Within PBEsol, Ta3Ti2V2C7 (R-3m) (+0.75% biaxial strain in the (11-20) plane) is found to have a lattice constant c of 52.46 Å, a density of 9.633 g/cm³, a mean distance to the nearest neighbour of 2.149 Å, a shortest distance from C to its first shell of neighbours of 2.106 Å, a longest distance from C to its first shell of neighbours of 2.207 Å and a strain normal to the (11-20) plane of -0.415 %. Within PBE, BiNaO$_2$ (P4mm) (remark: doubtful) is found to have a lattice constant c of 3.922 Å. Al$_2$AsSb (R3m) (biaxial ε$_∥$ = +0.8%, (10$\bar{1}$0) plane) was studied in PBEsol, where its lattice constant c equals 20.74 Å, its density equals 3.954 g/cm³, its mean distance to the nearest neighbour equals 2.526 Å, its shortest distance from Sb to its first shell of neighbours equals 2.618 Å, its longest distance from Sb to its first shell of neighbours equals 2.677 Å and its strain normal to the (10-10) plane equals -0.544 %. Ti$_2$LuScO$_6$ (P$\bar{3}$m1) (biaxial ε$_∥$ = +2.4%, (10$\bar{1}$0) plane) was studied in PBE, where its lattice constant c equals 12.44 Å, its density equals 5.531 g/cm³, its mean distance to the nearest neighbour equals 2.047 Å, its shortest distance from O to its first shell of neighbours equals 1.955 Å, its longest distance from O to its first shell of neighbours equals 2.245 Å and its strain normal to the (10-10) plane equals -2.294 %. Within PBE, GaAuMn$_6$C$_2$ (P4/mmm) (biaxial ε$_∥$ = +0.5%, (100) plane) is found to have a lattice constant c of 7.802 Å, a density of 8.610 g/cm³, a mean distance to the nearest neighbour of 2.106 Å, a shortest distance from C to its first shell of neighbours of 1.945 Å, a longest distance from C to its first shell of neighbours of 1.973 Å and a strain normal to the (100) plane of -0.471 %. Within PBE, Si$_2$GeSn (R3m) (biaxial ε$_∥$ = -3%, (10$\bar{1}$0) plane) is found to have a lattice constant c of 19.73 Å, a density of 4.320 g/cm³, a mean distance to the nearest neighbour of 2.435 Å, a shortest distance from Ge to its first shell of neighbours of 2.375 Å, a longest distance from Ge to its first shell of neighbours of 2.567 Å and a strain normal to the (10-10) plane of 1.865 %. Within PBE, CaCoO2 (P4/mmm) (-2% uniaxial strain along [100]) is found to have a lattice constant c of 3.257 Å, a density of 4.666 g/cm³, a mean distance to the nearest neighbour of 2.030 Å, a shortest distance from O to its first shell of neighbours of 1.863 Å, a longest distance from O to its first shell of neighbours of 1.920 Å and a mean transverse strain of 0.708 %. Within PBEsol, V$_2$Ti$_3$Si$_3$ (P6$_3$/mcm) (biaxial ε$_∥$ = -3%, (10$\bar{1}$0) plane) is found to have a lattice constant c of 4.744 Å, a density of 5.092 g/cm³, a mean distance to the nearest neighbour of 2.475 Å, a shortest distance from V to its first shell of neighbours of 2.372 Å, a longest distance from V to its first shell of neighbours of 2.523 Å and a strain normal to the (10-10) plane of 2.018 %. CuAu-ordered InCuS$_2$ (P$\bar{4}$m2) (ε_[100] = +1%, uniaxial) was studied in PBEsol, where its lattice constant c equals 5.413 Å, its density equals 4.826 g/cm³, its mean distance to the nearest neighbour equals 2.338 Å, its shortest distance from Cu to its first shell of neighbours equals 2.288 Å, its longest distance from Cu to its first shell of neighbours equals 2.292 Å and its mean transverse strain equals -0.329 %. Experiment gives unstrained InCuS2 (chalcopyrite, I-42d) a density of 4.75 g/cm³. Experiment gives unstrained InCuS2 (P-4m2) a = 3.932, c = 5.498 Å (single crystal, single-crystal X-ray diffraction). tetragonal LiH$_2$N (biaxial ε$_∥$ = -3%, (110) plane) was studied in r2SCAN, where its lattice constant c equals 9.964 Å, its density equals 1.271 g/cm³, its mean distance to the nearest neighbour equals 1.276 Å, its shortest distance from H to its first shell of neighbours equals 1.017 Å, its longest distance from H to its first shell of neighbours equals 1.020 Å and its strain normal to the (110) plane equals 1.920 %. Measurements on unstrained LiH2N (I-4) find a density of 1.18 g/cm³ (298 K). Measurements on unstrained LiH2N (tetragonal, I-4) find a = 5.016, c = 10.22 Å. Within PBE, Co$_6$MgGe$_6$ (P6/mmm) (biaxial ε$_∥$ = -1%, (10$\bar{1}$0) plane) is found to have a lattice constant c of 7.637 Å, a density of 7.988 g/cm³, a mean distance to the nearest neighbour of 2.427 Å, a shortest distance from Co to its first shell of neighbours of 2.399 Å, a longest distance from Co to its first shell of neighbours of 2.625 Å and a strain normal to the (10-10) plane of 0.637 %. In experiments on unstrained Co6MgGe6 (P6/mmm), a = 5.071, c = 7.745 Å (diffraction). Within PBE, alpha-Zr (P6$_3$/mmc) (biaxial ε$_∥$ = -1.5%, (10$\bar{1}$0) plane) is found to have a lattice constant c of 5.096 Å, a density of 6.608 g/cm³, a mean distance to the nearest neighbour of 3.132 Å, a shortest distance from Zr to its first shell of neighbours of 3.132 Å, a longest distance from Zr to its first shell of neighbours of 3.248 Å and a strain normal to the (10-10) plane of 1.554 %. As measured, unstrained Zr (P63/mmc) has a = 3.231, c = 5.148 Å. As measured, unstrained Zr (hexagonal, P63/mmc) has a density of 6.506 g/cm³ (293 K).